DFT results

Task: estimate the DFT-LDA result for CsTl2InCl6 (R3).
Answer: computed smallest direct gap 3.184 eV

Task: estimate the r2SCANh result for Hg2Zn3Se4Te (R3m).
Answer: computed smallest direct gap 0.687 eV

Q: What does HSE06 hybrid DFT give for InSbO₃ (R3m)?
A: The computed smallest direct gap is 4.943 eV.

Task: estimate the HSE06@PBE result for K₂PdO₂ (Immm).
Answer: computed smallest direct gap 3.442 eV

Task: estimate the DFT (PBEsol) result for YPO2S (P3m1).
Answer: computed smallest direct gap 2.319 eV

Task: estimate the HSE06 hybrid DFT result for cubic magnesium peroxide ((001) plane strained biaxially by -2%).
Answer: computed smallest direct gap 6.352 eV
Experimentally, MgO2 (Pa-3) has an optical gap of 4.41 eV (nanostructure, UV-Vis absorption).

Q: What does DFT (PBEsol) give for Li₂InAlSe₄ (I4̄)?
A: The computed smallest direct gap is 2.166 eV.

Task: estimate the HISS result for In₂AlBP₄ (Amm2).
Answer: computed smallest direct gap 1.309 eV